First-principles data

formula & symmetry & case & method & remark & electron affinity [eV] & experiment \\
\hline
PbSnSSe & Pm & sheet, 1 layer & LDA & doubtful & 4.3 & - \\
Sr$_2$La$_4$Sn$_3$O$_2$ & No. 139 & (101) facet, 9.7-Å-thick slab & r2SCAN & - & 2.4 & - \\
BaMg2S3 & Immm & (010) surface, 12.9 Å film & GAM & - & 2.7 & - \\
Sc$_2$CrF$_8$ & No. 12 & (110) facet, 10.2-Å-thick slab & PBEsol+U & - & 4.4 & - \\
Mg$_2$Cd$_2$S$_3$Te & No. 156 & (11-20) facet, 6.3-Å-thick slab & HSE06 & - & 3.2 & - \\
imiterite (Ag$_2$HgS$_2$) & No. 14 & (010) facet, 3.9-Å-thick slab & PBEsol+D3(BJ) & - & 3.7 & - \\
In$_2$AlAs$_3$ & No. 186 & (10-10) facet, 10.9-Å-thick slab & PBEsol & - & 4.1 & - \\
lead monoxide (PbO) & No. 19 & (100) facet, 7.9-Å-thick slab & r2SCAN & - & 2.8 & - \\
CaMgF$_4$ & No. 15 & (110) facet, 9.6-Å-thick slab & HSE06 & - & 0.9 & - \\
Na3BrI2 & I4/mmm & (110) surface, 12.6 Å film & r2SCAN & - & 1.7 & - \\
Na$_2$SrCoO$_4$ & No. 82 & (100) facet, 8.5-Å-thick slab & HISS & - & 4.2 & - \\
CaAg$_2$S$_2$ & No. 164 & (10-11) facet, 9.5-Å-thick slab & N12-SX & - & 2.9 & - \\
Sr$_2$LaTe$_3$ & - & (11-20)-oriented slab, parent-cubic {110} orientation, thickness of about 9 Å, with replacement of the outermost strontium by lead & r2SCAN & - & 3.6 & - \\
yttrium sesquiselenide (Y$_2$Se$_3$) & No. 15 & (010) facet, 18.0-Å-thick slab & WC & - & 3.8 & - \\
Sr$_5$CaO$_6$ & No. 12 & (010) facet, 5.4-Å-thick slab & LDA & - & 2.1 & - \\
La$_2$GeI$_2$ & No. 166 & two-dimensional (2D) nanosheet, layer count 3 & HSE06+D3 & - & 4.4 & - \\
Cd$_3$Hg$_2$S$_5$ & No. 44 & (010) facet, 10.3-Å-thick slab & r2SCAN & - & 4.5 & - \\
Ge2Sb2SeTe4 & Cm & (010) surface, 5.9 Å film & HSEsol & - & 3.8 & - \\
ε-indium monoselenide & No. 187 & two-dimensional (2D) nanosheet, 1-layer slab & LDA & - & 4.6 & InSe (layered, R3m): electron affinity = 4.45 eV (few layers) \\
SnPt$_2$Se$_6$ & - & two-dimensional (2D) nanosheet & r2SCAN & - & 4.3 & - \\
SrAgBiSe3 & P21/m & (010) surface, 4.2 Å film & rev-vdW-DF2 & - & 3.7 & - \\
Cd2SeTe & I-42d & (110) surface, 6.7 Å film & r2SCAN & - & 3.8 & - \\
epsilon-HFeO$_2$ & - & (100) facet, 8.3-Å-thick slab & PBEsol & doubtful & 5.5 & - \\
Fe$_5$O$_8$ & - & (110)-oriented slab, ≈10-Å-thick layer & HSE06 & doubtful & 4.8 & - \\